FeWMnB2 (space group Cmmm)
functional: PBEsol
V/N: 9.3 Å3/atom

CuAgCdMg (space group F222)
functional: PBEsol
V/N: 16.5 Å3/atom

Sn4Au3InSr2 (space group P-4m2)
functional: optPBE-vdW
V/N: 26.9 Å3/atom

Co2Zr2Sc3 (space group C2/m)
functional: PBEsol
V/N: 18.7 Å3/atom

SnAgFrCl4F2 (space group C2)
functional: r²SCAN+SOC
V/N: 29.3 Å3/atom

platinum(IV) selenide (PtSe2) (space group Pa-3)
functional: rMS-RPBEl
V/N: 19.5 Å3/atom
experimental value: PtSe2 (P-3m1): volume 20.18 Å³/atom (diffraction)

CoTi4Zr (space group P4/mmm)
functional: EAM (force field)
remark: doubtful: it relaxed to a cell whose proportions differ from the given one's by over 8%
V/N: 17.4 Å3/atom

InPd2Mg3 (space group P4/mmm)
functional: PBEsol
V/N: 17.7 Å3/atom

Ni3CuO4 (space group Fmmm)
functional: MACE-MPA-0 (machine-learned potential)
V/N: 11.0 Å3/atom

TiNiCuAl (space group Imm2)
functional: r2SCAN
V/N: 12.9 Å3/atom

W8Nb (space group I4/mmm)
functional: MACE-MPA-0 (machine-learned potential)
V/N: 16.2 Å3/atom

Ga6NiLa2 (space group Fm-3m)
functional: r2SCAN
V/N: 19.7 Å3/atom